compound; symmetry; expt.; theory; result
La2(CO3)3; Amm2; -; DFT-PBE; "density 3.44 g/cm3; energy relative to competing phases -81 meV per atom; atomisation energy per atom 6.57 eV per atom"
Cr(SO4)F; C2/c; -; r2SCAN+U; total magnetic moment per atom 0.0 μB per atom
tetragonal I1 O4 Pa1 Pb2; P4/mmm; -; hybrid DFT (HSE06); calculated band-gap energy 2.9 eV
NaCaFeN2; P212121; -; DFT (r2SCAN); "density 3.57 g/cm3; energy relative to competing phases 119 meV per atom; atomisation energy per atom 3.90 eV per atom"
cubic Cl6 Fr2 La1 Na1; Fm-3m; -; the Bethe-Salpeter equation (on r2SCAN's bands); "E_b^BSE (lowest singlet exciton) 1.992 eV; splitting between the lowest singlet and the lowest bright exciton 120 meV; first bright exciton's total oscillator strength 0.46 per nm³; oscillator strength of the first bright exciton along its strongest polarization direction 0.5 per nm³; ΔE_ST 8.6 meV"
MnO2; C2/m; MnO2 (P42/mnm): band gap 0.26 eV (powder); r2SCAN+U; calculated E_g^dir 1.34 eV
rhombohedral I1 Sb1 Se1; R-3m; I1 Sb1 Se1 (Pnma): optical gap 1.7 eV (from a Tauc plot for direct transitions, at an unstated temperature, by diffuse reflectance, on a powder); hybrid DFT (HSE06); calculated band-gap energy 1.3 eV
tolbachite (CuCl2); -; formation enthalpy -52.3 kcal/mol (298 K); r2SCAN+rVV10; enthalpy of formation -0.8 eV per atom
CoHf2O5; Cmcm; -; DFT-PBE; volume per atom 14 A^3/atom
YRu3Si2; Imma; -; DFT (r2SCAN); "maximum on-site magnetic moment 0.39 Bohr magnetons; magnetization 0.11 T; magnitude of the spin polarization at the Fermi level 26 %; energy gain of the FM state over the most stable alternative spin configuration 2 meV per magnetic atom"
Nb3Mo3Rh2; R32; -; DFT-PBE; volume per atom 16 A^3/atom
monoclinic Cl2 Pd3 S3 Se1; Cm; -; r2SCAN+rVV10; "wavenumber of the strongest IR band 312 cm^-1; band strength A of the most intense infrared absorption 187 km/mol per formula unit; ΣI_IR/V (all modes) 4.77 km/mol per Å³; strongest IR peak intensity normalized to the sum of all IR intensities 21 %; maximum zone-center phonon frequency without the nonanalytic correction 423 cm^-1"
triclinic B4 F6 O6 Pb3; P1; -; DFT-PBEsol; density 6.24 g/cm3
triclinic Co3 Na3 Ni11 O28; P1; -; r2SCAN+rVV10; volume per atom 10 A^3/atom
cubic Hf1 O6 Si1 Sr2; Fm-3m; -; DFT (r2SCAN); enthalpy of formation -3.4 eV per atom
orthorhombic Fe1 Ni1 U1; Imma; -; DFT (r2SCAN); "maximum on-site magnetic moment 2.15 Bohr magnetons; magnetization 0.15 T; magnitude of the spin polarization at the Fermi level 54 %"